chalcopyrite AgGaSe2 [I-42d] by r²SCAN+D4 -> formation energy -0.53 eV per atom [measured: formation enthalpy -0.6203 eV/atom (298 K, EMF)]
Nb5Ge3 [I4/mcm] by r²SCAN0 -> formation energy -0.67 eV per atom
hexaindium heptasulfide [P21/m] by r²SCAN0 -> formation energy -0.76 eV per atom
YNiGe3 [Cmmm] by BLYP -> formation energy -0.46 eV per atom
barium copper sulfur fluoride [P4/nmm] by optB88-vdW -> formation energy -2.23 eV per atom
Cu2SrO2 [I41/amd] by revPBE+D3 -> formation energy -1.26 eV per atom
α-SrSiO3 [C2/c] by BLYP -> formation energy -3.13 eV per atom [measured: formation enthalpy -1633.9 kJ/mol (298 K)]
thallium(I) sulfide [R3] by rVV10 -> formation energy -0.37 eV per atom [measured: Tl2S (R-3): formation enthalpy -97.1 kJ/mol (298 K)]
FeTe2O5Br [P21/c] by PBE -> formation energy -0.96 eV per atom
L12 Pt3Er by AM05 -> formation energy -1.05 eV per atom [measured: formation enthalpy -370 kJ/mol (give or take 0.019, by direct synthesis calorimetry)]
lithium gallium selenide [Pna21] by HSE06 -> formation energy -1.04 eV per atom
cubic cesium hexabromostannate by r²SCAN+rVV10 -> formation energy -1.46 eV per atom
nickel tantalate [P42/mnm] by revTPSS -> formation energy -2.34 eV per atom
PrPt2 [Fd-3m] by PBEsol -> formation energy -1.03 eV per atom
SnGa4Se7 [Pc] by BLYP -> formation energy -0.59 eV per atom
half-Heusler BiPdGd by r²SCAN+rVV10 -> formation energy -1.02 eV per atom
L12 Pt3Fe by PBEsol -> formation energy -0.19 eV per atom [measured: formation enthalpy -82.6 kJ/mol (give or take 0.024)]
tantalum nickel sulfide [Cmcm] by PBEsol -> formation energy -0.98 eV per atom
A15 GaMo3 [Pm-3n] by r²SCAN -> formation energy -0.19 eV per atom [measured: formation enthalpy -66.4 kJ/mol (powder, high-temperature direct synthesis calorimetry)]
galena (PbS) [Fm-3m] by HSEsol -> formation energy -0.56 eV per atom [measured: formation enthalpy -100 kJ/mol (298 K)]
L21 GaHfPd2 by PBE -> formation energy -0.72 eV per atom
Ag2Nb(S2)(P2S6) [Pnma] by PBE+D3 -> formation energy -0.40 eV per atom
Ti2Ga [P63/mmc] by PBE -> formation energy -0.40 eV per atom [measured: formation enthalpy -117 kJ/mol (give or take 0.015, by high-temperature direct synthesis calorimetry)]
indium fluoride [R-3c] by HSE06 -> formation energy -2.66 eV per atom [measured: formation enthalpy -1189 kJ/mol]
Heusler GaHfNi2 by PET-OMat (a learned potential that was trained on PBE), at its own relaxed structure and not DFT's -> formation energy -0.55 eV per atom
α-alumina by r²SCAN -> formation energy -3.33 eV per atom [measured: formation enthalpy -1678.5 kJ/mol, or -3.4793 eV/atom (α)]
β-AuTi3 [Pm-3n] by optB86b-vdW -> formation energy -0.39 eV per atom
rock-salt PbTe [Fm-3m] by r²SCAN0 -> formation energy -0.54 eV per atom [measured: formation enthalpy -69.5 kJ/mol]
europium monoxide [Fm-3m] by r²SCAN+D3 -> formation energy -3.10 eV per atom [measured: formation enthalpy -592 kJ/mol (298 K)]
gamma titanium aluminide by LAK -> formation energy -0.46 eV per atom [measured: formation enthalpy -72.7 kJ/mol]
cerussite (lead carbonate) by LAK -> formation energy -1.57 eV per atom [measured: formation enthalpy -699.1 kJ/mol (orthorhombic, 298 K)]
pyrochlore lanthanum zirconate by vdW-DF3-opt2 -> formation energy -3.73 eV per atom [measured: formation enthalpy -4102 kJ/mol (powder, 298 K, high-temperature oxide melt drop solution calorimetry)]